Calculated properties

DFT-PBE run on Ge₂Si in I-4m2, neutral germanium-site vacancy (V_Ge) (next to 4 Si), simulation box of 30 atoms finished: calculated gap between filled and empty levels = 0.000 eV
PW91 run on (100) MnP-type palladium monosilicide surface in Pnma, 11.2-Å-thick slab finished: work function = 4.89 eV
DFT-r2SCAN run on HfTi4N5 in I4/m, (001) surface, 4.3 Å film finished: density of states within about 0.2 eV of the Fermi level = 0.484 states/eV per atom
DFT-PBE run on Pb₆S₃SeTe₂ in P2/m finished: calculated widest gap near the Fermi level = 0.246 eV, calculated gap between filled and empty levels = 0.246 eV
DFT (LDA) run on VNbO₄ in Imm2, neutral interstitial oxygen (Oᵢ), simulation box of 24 atoms finished: density of states within about 0.4 eV of the Fermi level = 0.381 states/eV per atom, spin polarisation near the Fermi level = 63.98 %, net spin moment of the cell = 5.659 μB, largest spin moment on one atom = 1.276 μB
DFT-r2SCAN run on Ga₂AlPAs₂ in I-4m2, neutral gallium-site vacancy (V_Ga), +2% biaxial strain in the (001) plane of the ordered structure, 30-atom supercell (remark: doubtful: the moment doesn't fit the electron count, so bands are partly filled on this k-mesh) finished: net spin moment of the cell = 2.782 μB, largest spin moment on one atom = 0.203 μB
MACE-MPA-0 (machine-learned potential) run on CoAgAl in I4mm, (100) surface, 7.3 Å film finished: surface energy = 1.59 J/m²
PBE+D3 run on selenium in P3₁21, neutral monovacancy (V_Se), simulation box of 27 atoms (remark: doubtful: the moment doesn't fit the electron count, so bands are partly filled on this k-mesh) finished: net spin moment of the cell = 0.564 μB, largest spin moment on one atom = 0.149 μB
DFT-r2SCAN run on (11-20) anti-CdCl2-type diyttrium carbide surface, 7.2-Å-thick slab finished: work function = 2.80 eV [lab value: Y2C (R-3m): work function 2.9 eV (polycrystal, photoelectron spectroscopy)]
DFT-PBEsol run on (001) aluminum surface in Fm-3m, 10.0-Å-thick slab finished: density of states within about 0.2 eV of the Fermi level = 0.474 states/eV per atom
DFT (LDA) run on BaSrZrSnO₆ in F-43m finished: volume = 13.8 Å³ per atom
HSE06@PBE run on HfSiO4 in Cmmm, (010) surface, 13.0 Å film finished: ionization potential = 8.52 eV
DFT-r2SCAN run on silicon in P-1, neutral monovacancy (V_Si) (site 3 of 4), vs. pure elements, 32 atoms/cell (remark: doubtful: it includes the strain energy of another functional's geometry) finished: defect formation energy = 3.09 eV
DFT (LDA) run on HfZr₂Ti₂N₅ in C2/m, tantalum-for-zirconium substitution (Ta_Zr), Ta doping level: 25% finished: density of states within about 0.4 eV of the Fermi level = 0.385 states/eV per atom
DFT-PBE run on PtNiSi₂ in Pmn2₁ finished: volume = 13.9 Å³ per atom
DFT-r2SCAN run on LiPd₂Sn in Fm-3m finished: volume = 15.6 Å³ per atom [lab value: volume 15.36 Å³/atom (diffraction)]